Computed values

| Compound | Space group | Case | Method | Result | experiment |
|---|---|---|---|---|---|
| alpha-SnO | P4/nmm | Br substituting for O, 1 in 16 | optB86b-vdW | density of states within about 0.4 eV of the Fermi level 0.119 states/eV per atom | - |
| Al6 Ir1 La1 | P4/mmm | neutral aluminum self-interstitial, 32 atoms per supercell | HSE06 | density of states within about 0.4 eV of the Fermi level 0.268 states/eV per atom | - |
| Ge1 La1 Mn1 | P4/nmm | - | LDA | density of states within about 0.4 eV of the Fermi level 0.990 states/eV per atom; spin polarisation near the Fermi level -35.18 %; largest spin moment on one atom 2.245 μB | ordered moment = 2.41 μB (for Mn, 280 K, neutron powder diffraction) |
| Mg3 Pd4 Y1 | P4/mmm | neutral vacant magnesium site (site 3 of 3), 32 atoms per supercell | mBEEF | density of states within about 0.4 eV of the Fermi level 0.392 states/eV per atom | - |